[DFT (r2SCAN)] Hf1 V2 in I41/amd: largest atomic magnetic moment = 1.08 Bohr magnetons, spontaneous magnetization = 0.00 T, Fermi-level spin polarization magnitude = 0.0 %, energy gain of the FM state over the most stable alternative spin configuration = -21 meV per magnetic atom
[r2SCAN+rVV10] KCoO2 in P4/nmm: largest atomic magnetic moment = 2.58 Bohr magnetons, spontaneous magnetization = 0.00 T
[DFT (r2SCAN)] Ni1 P1 Ru1 in P-62m: largest atomic magnetic moment = 0.50 Bohr magnetons, spontaneous magnetization = 0.26 T, Fermi-level spin polarization magnitude = 52 %, energy gain of the FM state over the most stable alternative spin configuration = 13 meV per magnetic atom
[DFT (r2SCAN)] LuZrSb in I4/mmm (remark: the magnetic order is undecided): largest atomic magnetic moment = 0.03 Bohr magnetons, spontaneous magnetization = 0.02 T, Fermi-level spin polarization magnitude = 11 %, energy gain of the FM state over the most stable alternative spin configuration = 0.0 meV per magnetic atom
[r2SCAN+U] Cu1 Fe1 In1 O4 in Cm: largest atomic magnetic moment = 3.83 Bohr magnetons, spontaneous magnetization = 0.00 T
[DFT-PBE] Al1 Ru1 U1 in P-62m: largest atomic magnetic moment = 1.53 Bohr magnetons, spontaneous magnetization = 0.37 T, Fermi-level spin polarization magnitude = 56 %, energy gain of the FM state over the most stable alternative spin configuration = 32 meV per magnetic atom
[DFT (r2SCAN)] Au2 Zr1 in I4/mmm (remark: the magnetic order is undecided): largest atomic magnetic moment = 0.22 Bohr magnetons, spontaneous magnetization = 0.00 T, Fermi-level spin polarization magnitude = 0.0 %, energy gain of the FM state over the most stable alternative spin configuration = -1 meV per magnetic atom
[DFT (r2SCAN)] Pa1 Se1 Si1 in P4/nmm (remark: the magnetic order is undecided): largest atomic magnetic moment = 0.18 Bohr magnetons, spontaneous magnetization = 0.00 T, Fermi-level spin polarization magnitude = 0.0 %, energy gain of the FM state over the most stable alternative spin configuration = -2 meV per magnetic atom
[DFT-PBEsol] Sb3 Sc5 in P4/nmm (remark: the magnetic order is undecided): largest atomic magnetic moment = 0.20 Bohr magnetons, spontaneous magnetization = 0.03 T, Fermi-level spin polarization magnitude = 10 %, energy gain of the FM state over the most stable alternative spin configuration = 0.0 meV per magnetic atom
[r2SCAN+U+rVV10] Cl1 Cr1 O1 in Pmmn (remark: the magnetic order is undecided): largest atomic magnetic moment = 2.46 Bohr magnetons, spontaneous magnetization = 0.74 T, energy gain of the FM state over the most stable alternative spin configuration = 0.0 meV per magnetic atom
[r2SCAN+rVV10] Gd1 I2 in P2/c: largest atomic magnetic moment = 7.29 Bohr magnetons, spontaneous magnetization = 0.00 T, Fermi-level spin polarization magnitude = 0.0 %, energy gain of the FM state over the most stable alternative spin configuration = -6 meV per magnetic atom; vs measured: Gd1 I2 (P63/mmc): saturation moment per atom 2.443 μB (powder, magnetisation)
[DFT-PBE] Ba1 Na1 Pt1 in F-43m: largest atomic magnetic moment = 0.03 Bohr magnetons, spontaneous magnetization = 0.04 T, Fermi-level spin polarization magnitude = 4 %, energy gain of the FM state over the most stable alternative spin configuration = 1 meV per magnetic atom
[r2SCAN+rVV10] Br1 Fe1 I1 in P2221: largest atomic magnetic moment = 3.37 Bohr magnetons, spontaneous magnetization = 0.00 T, energy gain of the FM state over the most stable alternative spin configuration = -41 meV per magnetic atom
[DFT (r2SCAN)] cubic perovskite BaMoO3: largest atomic magnetic moment = 0.82 Bohr magnetons, spontaneous magnetization = 0.00 T, Fermi-level spin polarization magnitude = 0.0 %, energy gain of the FM state over the most stable alternative spin configuration = -112 meV per magnetic atom
[DFT (r2SCAN)] ThCr2Si2-type CeIr2Si2: largest atomic magnetic moment = 0.78 Bohr magnetons, spontaneous magnetization = 0.00 T, Fermi-level spin polarization magnitude = 0.0 %, energy gain of the FM state over the most stable alternative spin configuration = -8 meV per magnetic atom
[DFT (r2SCAN)] Y2Sn in P63/mmc: largest atomic magnetic moment = 0.61 Bohr magnetons, spontaneous magnetization = 0.24 T, Fermi-level spin polarization magnitude = 17 %, energy gain of the FM state over the most stable alternative spin configuration = 27 meV per magnetic atom
[r2SCAN+rVV10] Y2ThTe3 in P-6m2: largest atomic magnetic moment = 0.03 Bohr magnetons, spontaneous magnetization = 0.02 T, Fermi-level spin polarization magnitude = 2 %
[r2SCAN+rVV10] TiNiBi in F-43m: largest atomic magnetic moment = 0.65 Bohr magnetons, spontaneous magnetization = 0.00 T, Fermi-level spin polarization magnitude = 0.0 %, energy gain of the FM state over the most stable alternative spin configuration = -23 meV per magnetic atom
[r2SCAN+rVV10] H2 La1 in P-3m1: largest atomic magnetic moment = 0.10 Bohr magnetons, spontaneous magnetization = 0.12 T, Fermi-level spin polarization magnitude = 2 %, energy gain of the FM state over the most stable alternative spin configuration = 15 meV per magnetic atom
[DFT (r2SCAN)] Bi2 Mn1 O6 in P312: largest atomic magnetic moment = 2.48 Bohr magnetons, spontaneous magnetization = 0.00 T, energy gain of the FM state over the most stable alternative spin configuration = -16 meV per magnetic atom
[DFT (r2SCAN)] GdNi5 in P6/mmm: largest atomic magnetic moment = 7.09 Bohr magnetons, spontaneous magnetization = 0.76 T, Fermi-level spin polarization magnitude = 56 %, energy gain of the FM state over the most stable alternative spin configuration = -18 meV per magnetic atom; vs measured: saturation moment per atom 1.128 μB (polycrystal, 4.2 K, magnetization saturated at 9 T)
[DFT (r2SCAN)] TiCo2Ni in P4/mmm: largest atomic magnetic moment = 1.36 Bohr magnetons, spontaneous magnetization = 0.46 T, Fermi-level spin polarization magnitude = 88 %
[DFT (r2SCAN)] Hf5 Ni1 Sb2 in I4/mcm: largest atomic magnetic moment = 0.51 Bohr magnetons, spontaneous magnetization = 0.11 T, Fermi-level spin polarization magnitude = 18 %, energy gain of the FM state over the most stable alternative spin configuration = 21 meV per magnetic atom
[r2SCAN+U] Ba2 Li1 Mo1 O6 in Fm-3m: largest atomic magnetic moment = 0.18 Bohr magnetons, spontaneous magnetization = 0.09 T, Fermi-level spin polarization magnitude = 100 %, energy gain of the FM state over the most stable alternative spin configuration = 11 meV per magnetic atom
[DFT (r2SCAN)] Sr3NdNi4 in R-3m (remark: 4f moments left out; the magnetic order is undecided): largest atomic magnetic moment = 0.36 Bohr magnetons, spontaneous magnetization = 0.00 T, Fermi-level spin polarization magnitude = 0.0 %, energy gain of the FM state over the most stable alternative spin configuration = -4 meV per magnetic atom
[DFT-PBE] Al6 Th1 U1 in Fm-3m: largest atomic magnetic moment = 2.14 Bohr magnetons, spontaneous magnetization = 0.19 T, Fermi-level spin polarization magnitude = 42 %, energy gain of the FM state over the most stable alternative spin configuration = 14 meV per magnetic atom
[DFT (r2SCAN)] B24 U1 Zr1 in R-3m: largest atomic magnetic moment = 1.34 Bohr magnetons, spontaneous magnetization = 0.00 T, Fermi-level spin polarization magnitude = 0.0 %, energy gain of the FM state over the most stable alternative spin configuration = -15 meV per magnetic atom
[DFT (r2SCAN)] B2 C1 Ce1 Ni2 in I4/mmm: largest atomic magnetic moment = 0.49 Bohr magnetons, spontaneous magnetization = 0.09 T, Fermi-level spin polarization magnitude = 20 %, energy gain of the FM state over the most stable alternative spin configuration = 11 meV per magnetic atom
[DFT (r2SCAN)] Au1 Cu1 O2 in C2/m (remark: the magnetic order is undecided): largest atomic magnetic moment = 0.19 Bohr magnetons, spontaneous magnetization = 0.07 T, Fermi-level spin polarization magnitude = 74 %, energy gain of the FM state over the most stable alternative spin configuration = 0.0 meV per magnetic atom
[DFT-PBEsol] Rh3 Te1 in I4/mmm (remark: the magnetic order is undecided): largest atomic magnetic moment = 0.13 Bohr magnetons, spontaneous magnetization = 0.03 T, Fermi-level spin polarization magnitude = 15 %, energy gain of the FM state over the most stable alternative spin configuration = 1 meV per magnetic atom
[DFT (r2SCAN)] Np1 O3 in C2/c: largest atomic magnetic moment = 0.93 Bohr magnetons, spontaneous magnetization = 0.00 T, energy gain of the FM state over the most stable alternative spin configuration = -20.1 meV per magnetic atom
[DFT (r2SCAN)] yavapaiite-type BaMo(PO4)2: largest atomic magnetic moment = 1.06 Bohr magnetons, spontaneous magnetization = 0.00 T, energy gain of the FM state over the most stable alternative spin configuration = -5 meV per magnetic atom; vs measured: ordered moment 1.42 μB (for Mo, with a calculated covalent form factor, at 1.5 K, by neutron diffraction, on a powder)